Simulation summary

According to PBEsol, monoclinic WMoGe2Si2(100) surface [C2/m, #12] (8.0 Å film) has a γ_surf of 2.13 J m-2.
At the HSE06@PBE level, rhombohedral MgZnHf2O6 [R3, #146] shows a calculated energy gap of 5.80 eV.
According to PBEsol, B20 MnGe(001) surface (4.7 Å film) has a spin polarization near the Fermi level of -24.63 % and a maximum local spin moment of 2.701 Bohr magnetons.
According to PBEsol, trigonal CoNi2Si6(11-20) surface [P-3m1, #164] (5.6 Å film) has a γ_surf of 1.74 J m-2.
At the PBEsol level, TiWCN [P3m1] (remark: doubtful: it includes the strain energy of another functional's geometry) shows an enthalpy of formation of -0.77 eV/atom.
At the PBEsol level, trigonal CaAl2Si2(11-20) surface [P-3m1, #164] (8.3 Å film) shows an average distance from each atom to its closest neighbor of 2.564 angstrom, a distance between the top and bottom atomic planes of the slab of 6.521 angstrom and a shortest interatomic distance d_min of 2.444 angstrom.
At the PBEsol level, hexagonal RuIr(11-20) surface [P-6m2, #187] (8.1 Å film) shows a work function Φ of 4.85 eV.
At the SCAN level, monoclinic Co3NiSiGe [Pm, #6] (remark: doubtful: it includes the strain energy of another functional's geometry) shows an enthalpy of formation of -0.30 eV/atom.
According to SevenNet-0 (machine-learned potential), a neutral hafnium vacancy in a sheet of HfZrN2Cl2 (24-atom cell, from the pure elements) has a formation energy of 11.19 eV.
At the HSE06@PBE level, hexagonal La2O3(0001) surface (6.2 Å film) shows an E_vac − E_VBM of 6.74 eV.
At the GFN1-xTB (tight binding) level, rhombohedral CdGa2O4 [R3m, #160] shows an elastic constant C44 of 7.30 GPa, a maximum zone-centre vibrational frequency of the computational cell of 591.7 cm⁻¹, a ν_VRH of 0.397, a longitudinal acoustic velocity (polycrystalline average) of 3.436 km/s, a polycrystalline shear wave velocity of 1.418 km/s and a θ_D from elastic constants of 201.1 K.
At the PBE level, a substitutional hafnium impurity at the niobium site in trigonal NbW2CN2 [P3m1, #156] (1 in 4) shows a near-Fermi-level density of states (DOS, window half-width ≈ 0.4 eV) of 0.241 states/eV per atom.
According to PBEsol, Cu2ZnGeSe4 [I-4] has a lattice constant a of 5.580 angstrom and a c of 11.05 angstrom. Experimentally, it has a = 5.61 Å (X-ray diffraction).
According to r2SCAN+rVV10, a neutral yttrium vacancy (site 2 of 3) in orthorhombic Y3Sc4InN8 [Pmmm, #47] (32-atom cell, from the pure elements) (remark: doubtful) has a formation energy of 9.97 eV.
According to LDA, tetragonal TiNbO4(100) surface [I-4m2, #119] (7.8 Å film) has a work function Φ of 4.02 eV.
According to HSE06, a (001)-oriented surface of hessite (Ag2Te) (11.4 Å film) has an E_vac − E_VBM of 4.41 eV.
At the PBEsol level, a substitutional phosphorus impurity at the selenium site in chalcopyrite CuInSe2 [I-42d, #122] (1 in 16) shows a lattice constant a of 5.731 angstrom, a c of 11.64 angstrom, a mean dopant–neighbour distance over the 4 closest atoms of 2.357 angstrom and a lattice volume change on a per-atom basis of -1.071 %.
According to PET-OMAD-S+D3(BJ) (machine-learned potential), monoclinic HfSnS2Se2 [Pm, #6] has a mean atomic volume of 22.2 A^3/atom.
At the r2SCAN+rVV10 level, a substitutional tantalum impurity at the molybdenum site (next to 8 Mo) in orthorhombic WMo3 [Cmmm, #65] (16.7% Ta) shows a near-Fermi-level density of states (DOS, window half-width ≈ 0.4 eV) of 0.468 states/eV per atom.
At the PBE+D3 level, an atomically thin sheet of rhombohedral BiSbTe3 [R3m, #160] (2 layers) (remark: doubtful) shows an E_vac − E_VBM of 4.96 eV.
According to PBE, tetragonal LaC2 [I4/mmm, #139] has a near-Fermi-level density of states (DOS, window half-width ≈ 0.2 eV) of 0.327 states/eV per atom and an avg. Fermi velocity v_F of 7.570 10⁵ m/s.
According to HSE06, α-quartz GeO2(0001) surface [P3_221, #154] (9.5 Å film) has a calculated minimum direct energy gap of 5.246 eV. When bulk GeO2 (hexagonal, quartz type, P3121) is measured, the band gap is 6.6 eV.
At the PBEsol level, monoclinic InGa2P2As [Cm, #8] shows an enthalpy of formation of -0.30 eV/atom.
According to PBEsol, α′-Ga2S3(010) surface [Cc, #9] (6.4 Å film) has an average distance from each atom to its closest neighbor of 2.265 angstrom, a distance between the top and bottom atomic planes of the slab of 5.038 angstrom and a shortest interatomic distance d_min of 2.198 angstrom.